At the r2SCAN+D3(BJ) level, BiSe₂ (space group No. 12) (+1.5% biaxial strain in the (001) plane) shows a hole effective mass (harmonic mean over directions) of 0.246 mₑ, a strain energy per atom of 3.844 meV per atom and a direction-averaged in-plane stress σip (positive for tension) of 1.492 GPa. At the PBEsol level, ordered PbS₀.₂₅Se₀.₂₅Te₀.₅ (space group No. 5) (remark: doubtful: the gap is so narrow that the bands may be inverted) shows a hole effective mass (harmonic mean over directions) of 0.096 mₑ. At the BEEF-vdW level, ordered LiSrAs₀.₇₅P₀.₂₅ (space group No. 6) shows a hole effective mass (harmonic mean over directions) of 0.334 mₑ. At the rVV10 level, AsOF (space group No. 9) (+3% biaxial strain in the (100) plane) shows a hole effective mass (harmonic mean over directions) of 1.441 mₑ, a strain energy per atom of 3.990 meV per atom and a direction-averaged in-plane stress σip (positive for tension) of 1.188 GPa. At the r2SCAN level, ordered Cs₀.₇₅K₀.₂₅F (space group No. 160) (remark: doubtful) shows a hole effective mass (harmonic mean over directions) of 1.878 mₑ. According to r2SCAN, FeLiBr₂I₂ (space group No. 5) (+0.75% biaxial strain in the (001) plane) (remark: doubtful) has a hole effective mass (harmonic mean over directions) of 2.059 mₑ. According to rev-vdW-DF2, TeAsI (space group No. 11) (+2.4% biaxial strain in the (100) plane, other dimensions held) has a hole effective mass (harmonic mean over directions) of 0.559 mₑ, a strain energy per atom of 7.051 meV per atom and a direction-averaged in-plane stress σip (positive for tension) of 1.394 GPa. At the r2SCAN+D3(BJ) level, C10H9N3 (space group P-1) (at 1 GPa) shows a hole effective mass (harmonic mean over directions) of 2.691 mₑ. According to SCAN, PbBi2Ta2O9 (space group I4/mmm) has a hole effective mass (harmonic mean over directions) of 0.827 mₑ and a median optical transition energy of 6.394 eV. According to LDA, Pb2GeCl6 (space group R-3m) has a hole effective mass (harmonic mean over directions) of 1.793 mₑ. At the r2SCAN level, palmierite-type Nb₂Ba₃O₈ (-0.5% biaxial strain in the (0001) plane) shows a hole effective mass (harmonic mean over directions) of 1.643 mₑ, a strain energy per atom of 0.433 meV per atom and a direction-averaged in-plane stress σip (positive for tension) of -0.513 GPa. At the GLLB-SC level, ordered PbMgS₀.₅Se₁.₅ (space group No. 99) (at 6 GPa) shows a hole effective mass (harmonic mean over directions) of 0.313 mₑ. At the mTASK level, N-Nb₂O₅ shows a hole effective mass (harmonic mean over directions) of 8.857 mₑ. According to WC, RbGeCl₃ (space group No. 63) has a hole effective mass (harmonic mean over directions) of 0.648 mₑ. At the r2SCAN+D3(BJ) level, wurtzite ZnS (+2.4% shear strain between [1-100] and [11-20]) shows a hole effective mass (harmonic mean over directions) of 0.515 mₑ, a strain energy per atom of 1.215 meV per atom and a shear stress σs of 0.846 GPa. When unstrained ZnS (P63mc) is measured, the hole mass is 0.49 m_e (in the basal plane, top). At the rev-vdW-DF2 level, Hf2Zr2S5Se3 (space group Pm) shows a hole effective mass (harmonic mean over directions) of 0.258 mₑ. At the PBEsol+D3(BJ) level, C₆H₃Cl₃ (space group No. 15) (-2.4% biaxial strain in the (001) plane) shows a hole effective mass (harmonic mean over directions) of 2.086 mₑ. According to mBEEF, C₄H₁₆Cl₆N₂Pt (space group No. 71) (remark: doubtful) has a hole effective mass (harmonic mean over directions) of 5.002 mₑ. According to SCAN, VCu₂NaSe₄ (space group No. 111) (remark: doubtful) has a hole effective mass (harmonic mean over directions) of 0.673 mₑ. At the SOGGA level, SnSe (space group P21/m) (-2% uniaxial strain along [100]) shows a hole effective mass (harmonic mean over directions) of 0.085 mₑ. Experiment gives unstrained SnSe (orthorhombic Pnma (layered, black-phosphorus-like)) a hole mass of 0.2 m_e (Shubnikov-de Haas oscillations). According to PBEsol, CdPb₄S₄Te (space group No. 87) (+1% uniaxial strain along [100]) (remark: doubtful) has a hole effective mass (harmonic mean over directions) of 0.442 mₑ. At the mBJ level, Pb2ScBiO6 (space group R-3) (+0.75% uniaxial strain along [0001]) shows a hole effective mass (harmonic mean over directions) of 1.379 mₑ. According to LDA, ZrCdF₆ (space group No. 67) has a hole effective mass (harmonic mean over directions) of 2.367 mₑ. According to r2SCAN+D3(BJ), Bi4SSe3Te2 (space group R3m) has a hole effective mass (harmonic mean over directions) of 0.464 mₑ.